Formula, Space group, Case, Method, Remark, Result, experiment
rhombohedral ordered ZnSn0.5Ge0.5O3, "R3, No. 146", -, MACE-MPA-0 (machine-learned potential), -, bulk modulus B 184 GPa, -
rock-salt caesium chloride, -, -, GW (G₀W₀@PBE), -, calculated minimum direct band gap 7.575 eV, CsCl (Pm-3m): band gap = 8.3 eV
monoclinic AlSbP2I2, "P2/m, No. 10", -, LDA, -, DOS near EF (about ±0.2 eV) 0.424 states/eV per atom, -
cubic LiZn intermetallic, "Pm-3m, No. 221", -, PBEsol, -, c12 38.38 GPa; c13 38.27 GPa; c33 45.21 GPa; c44 52.57 GPa, -
cubic Pr3Ni6Si2 (praseodymium nickel silicide), "Im-3m, No. 229", -, PBE, -, atomic volume 16 Å^3/atom, -
CuSn2ZnO4, P4mm, -, rVV10, -, formation enthalpy -1.1 eV atom⁻¹, -
trigonal MnFe2 intermetallic, "P-3m1, No. 164", -1% biaxial strain in the (0001) plane, PET-OMat-S (machine-learned potential), -, atomic volume 11 Å^3/atom, -
trigonal CoFe intermetallic, "P3m1, No. 156", -, PBEsol, -, calculated VBM–CBM gap 0.0 eV, "CoFe (phase not stated): band gap = 0 eV (metallic, no gap)"
rhombohedral CaZnFe4O8 (calcium zinc iron oxide), "R3m, No. 160", -, PBEsol, doubtful: it includes the strain energy of another functional's geometry, formation enthalpy -1.5 eV atom⁻¹, -
cubic YSn3, -, -, rSCAN, doubtful: it includes the strain energy of another functional's geometry, formation enthalpy -0.4 eV atom⁻¹, formation enthalpy = -209.2 kJ/mol (calorimetry)
tetragonal SrZrO2Se, "P4/mmm, No. 123", on the lattice of SrZrO2S, PBEsol, without LO-TO splitting, highest phonon wavenumber at q = 0 (without LO–TO splitting) 452 1/cm, -
trigonal Ge2Sn, "P3m1, No. 156", -2.25% biaxial strain in the (0001) plane, LDA, -, calculated VBM–CBM gap 0.0 eV, -
thortveitite (Sc2Si2O7), C2/m, -, PBE, -, me* 2.06 m_e, -
rock-salt rubidium fluoride, -, -, PBE+D3(BJ), -, G_VRH 13.91 GPa; Young's modulus (Voigt–Reuss–Hill average) 35.63 GPa; c11 57.58 GPa; c12 11.75 GPa; c44 9.85 GPa, "shear modulus = 12.84 GPa (NaCl structure, polycrystal, 298 K, Voigt-Reuss-Hill average of single-crystal constants, from single-crystal elastic constants), Young's modulus = 33.35 GPa (NaCl structure, polycrystal, 298 K, Voigt-Reuss-Hill average of single-crystal constants, from single-crystal elastic constants), C11 = 55.09 GPa (NaCl type, single crystal, 300 K, adiabatic), C12 = 14 GPa (295 K), C44 = 9.3 GPa (NaCl type, single crystal, 298 K)"
orthorhombic ordered Ba0.5Ca0.5TiO3, "Amm2, No. 38", "+2% biaxial strain in the (001) plane, other dimensions held", PBE, -, lowest q = 0 optical phonon frequency ν_opt (minus sign if imaginary) -131.7 1/cm; ε∞ (isotropic average) 5.582; long-wavelength index of refraction (isotropic average) 2.363, -
trigonal ordered InSe0.5S0.5, "P-3m1, No. 164", P3m1 order with 0% unlike pairs, PBE+D3(BJ), -, theoretical density 5.071 g/cm3; mean NN distance 2.598 Å, -